First-principles data

Crystal & Space group & Case & Theory & Remark & Result & observed \\
\hline
Re$_3$Ru$_5$ & Pmm2 & - & r2SCAN meta-GGA & - & calculated E$_g$ 0.0 eV & - \\
copper indium ditelluride (CuInTe$_2$) & R3m & - & DFT (PBEsol) & - & density of electronic states g(E) within roughly 0.2 eV on either side of the Fermi level 0.132 states/eV per atom; average band velocity magnitude at E$_F$ 4.094 10⁵ m/s & - \\
α-quartz silicon(IV) oxide & P3$_2$21 & at 5 GPa & DFT (PBE) & - & atomic volume 12 Å³/atom & SiO2 (P3221) at ambient pressure: volume = 12.56 Å³/atom (diffraction) \\
platinum monosilicide (PtSi) & P2$_1$3 & - & r2SCAN+SOC & - & calculated E$_g$ 0.0 eV & PtSi (phase not stated): band gap = 0 eV (metallic, no gap) \\
CuSn$_3$O$_4$ & P4mm & (001) biaxial strain, ε$_∥$ = +1.6%, ε$_⊥$ = 0 & r2SCAN+rVV10 & - & density of electronic states g(E) within roughly 0.2 eV on either side of the Fermi level 0.210 states/eV per atom & - \\
BST 50/50 (BaSrTi$_2$O$_6$) & Amm2 & - & PBE0 & - & calculated E$_g$ 4.0 eV & Ba0.5Sr0.5TiO3 (alloy, Pm-3m): optical gap = 3.2 eV (film, spin-coated at 8000 rpm on Si(100), annealed 850 C, reflectance Tauc plot) \\
GaSbSe$_3$ & - & two-dimensional (2D) nanosheet & DFT (PBEsol) & - & density of electronic states g(E) within roughly 0.2 eV on either side of the Fermi level 0.309 states/eV per atom & - \\
SnSi$_5$C$_6$ & P3m1 & (0001) biaxial strain, ε = +0.75% & DFT (PBE) & - & average electron effective mass 0.42 mₑ & - \\
ordered WGe$_{0.5}$Si$_{1.5}$ & I4$_1$md & - & DFT (PBEsol) & doubtful & density of electronic states g(E) within roughly 0.4 eV on either side of the Fermi level 0.153 states/eV per atom & - \\
Sn$_2$HfZrO$_6$ & Fm-3m & - & MACE-MPA-0 (machine-learned potential) & without LO-TO splitting & maximum zone-center phonon frequency (no LO-TO splitting) 817 cm^-1 & - \\
beta-BiI & C2/m & - & HSE06@PBE & - & calculated lowest direct band-gap energy E$_{dir}$ 1.139 eV & band gap = 0.12 eV (at 316 K, by angle-resolved photoemission, on a single crystal) \\
ordered Al$_{0.25}$Ga$_{0.75}$P & P-43m & (001) biaxial strain, ε = -1.2% & PET-MAD-S 1.6 (machine-learned potential) & - & strain energy 2.418 meV/atom; mean in-plane stress (negative in compression) -1.597 GPa & - \\